Calculated properties

wurtzite boron nitride was studied in r²SCAN (remark: without LO-TO splitting), where its top zone-centre optical mode equals 1142 cm⁻¹. In experiments on BN (hexagonal, AA' stacking, P63/mmc), the highest zone-centre phonon is 1366 cm⁻¹ (Raman spectroscopy). Cs2FBr [P4/mmm] was studied in PET-MAD-S 1.6 (machine-learned potential), where its cell volume per atom equals 32 A^3/atom. LiLaSb2O7 [I-4m2] was studied in r²SCAN (remark: doubtful), where its hole conductivity effective mass (directional harmonic mean) equals 5.859 mₑ. Ga5AlAs6 [R3] ((0001) plane strained biaxially by +2.4%) was studied in PBEsol, where its calculated Eg^dir equals 0.280 eV. A two-dimensional structure of BiSb5Se3Te6 was studied in PBEsol, where its calculated band gap Eg equals 0.6 eV. SnLa2TiO6 [R-3] was studied in MACE-MPA-0 (machine-learned potential), where its incompressibility equals 98 GPa. LuGe2 [Cmmm] ((100) plane strained biaxially by -2%) was studied in PBEsol, where its N(E) within ~0.2 eV of EF equals 0.329 states/eV per atom, its strain energy per atom equals 6.855 meV/atom and its average in-plane stress (tensile positive) equals -3.048 GPa. Within PBE, Co3Te4 [Fd-3m] ((001) plane strained biaxially by +1%) (remark: doubtful) is found to have a strain energy per atom of 1.439 meV/atom and a spin polarization near EF of -10.89 %. Within MEAM (force field), 9R Li [R-3m] (-1% uniaxial strain along [0001]) is found to have a lowest optical-branch frequency at the BZ center (negative for an imaginary mode) of 107.3 cm⁻¹. ScInAlGaO6 [R3] ((0001) plane strained biaxially by -0.75%) was studied in PBEsol, where its lattice parameter a equals 5.085 Å, its c lattice constant equals 14.02 Å, its density equals 5.595 g/cm^3, its average distance from each atom to its closest neighbor equals 1.945 Å, its d_min(Ga–first shell) equals 1.948 Å and its maximum first-shell bond length around gallium equals 2.064 Å. Within r²SCAN, a two-dimensional structure of ordered Cd0.5Zn0.5Cl2 is found to have an E_vac − E_VBM of 8.3 eV. wurtzite indium antimonide was studied in WC (remark: without LO-TO splitting), where its top zone-centre optical mode equals 181 cm⁻¹. Measurements on InSb (F-43m) find a highest zone-centre phonon of 179.5 cm⁻¹ (300 K, THz-TDS and far-FTIR reflectivity). Within SevenNet-0 (machine-learned potential), RuNi4Si10 [R-3m] is found to have a formation energy from the elements of -0.4 eV/atom. Within HSE06, WMoSi4 [P2] (+1.5% biaxial strain in the (001) plane) is found to have a calculated band gap Eg of 0.4 eV. TiSnN2 [R-3m] (at 7.5 GPa) was studied in HSE06, where its calculated band gap Eg equals 0.0 eV. Within optB88-vdW, SnSi2Ge3 [Imm2] (uniaxial [001] strain of +0.5%) is found to have a cell volume per atom of 25 A^3/atom.